DFT results

With r²SCAN, we obtain for Ca7Tl3N2 (No. 65) an atomic volume of 24.5 Å^3/atom. Experimentally, it has a volume of 24.67 Å³/atom (diffraction).
Calculations on GaAl3N4 (No. 6) with G0W0 from r²SCAN (with r²SCAN's spin-orbit coupling added) yield a calculated G0W0+SOC direct band gap of 5.56 eV and a calculated difference between the direct and fundamental band gaps (G0W0+SOC) of 0.00 eV.
Calculations on the (321) surface of Y4Ge3 (I-43d) with r²SCAN yield an E_surf of 1.30 J m⁻².
Calculations on GeSi7 (P-43m) with HSE06 yield a magnetic moment per atom of 0.00 μB/atom.